1. Ga₂TeS (P6̄m2, #187): MACE-MPA-0+D3(BJ) (machine-learned potential) volume 25.9 Å3/atom
2. β-cesium chloride: LAK volume 42.2 Å3/atom [measured: volume = 43.24 Å³/atom (diffraction)]
3. NaAlSi2N4 (I-4): DFT-PBE volume 10.6 Å3/atom
4. Zn₂CdMgO₄ (P3m1, #156), uniaxial strain ∥ [11̄00]: -3%: CHGNet 0.3.0 (machine-learned potential) volume 13.4 Å3/atom
5. Ga₂Al₄PNAs₄ (C222, #21): DFT (LDA) volume 19.3 Å3/atom
6. Sr₃O₂Se (P3̄m1, #164): WC volume 20.6 Å3/atom
7. Sn₂Ag₃Ni₃ (Pm, #6): DFT-PBE volume 16.3 Å3/atom
8. cubic strontium stannate (Pm3̄m, #221): DFT (LDA) volume 13.2 Å3/atom [measured: SrSnO3 (Pnma): volume = 13.07 Å³/atom (diffraction)]
9. AlSc₂Y₃N₆ (P3m1, #156), (0001) in-plane biaxial strain of -1%: DFT-PBE volume 12.4 Å3/atom
10. SnGeSSe (Pmc2₁, #26): rev-vdW-DF2 volume 24.0 Å3/atom
11. KScO2 (R-3m), +3% uniaxial strain along [1-100]: DFT-PBEsol volume 13.7 Å3/atom
12. PtTeSe (P3m1): rev-vdW-DF2 volume 22.6 Å3/atom
13. L12 Ni₃Pt (Pm3̄m, #221): DFT-PBE volume 12.2 Å3/atom
14. Pb2SeTe (R-3m): DFT-PBE volume 32.4 Å3/atom
15. AlInZnO₄ (Imma, #74): DFT-r2SCAN volume 11.1 Å3/atom
16. scheelite-type zirconium germanate, (110) in-plane biaxial strain of +2.4%: PET-MAD-S 1.6 (machine-learned potential) volume 10.8 Å3/atom [measured: unstrained ZrGeO4 (I41/a): volume = 10.41 Å³/atom (diffraction)]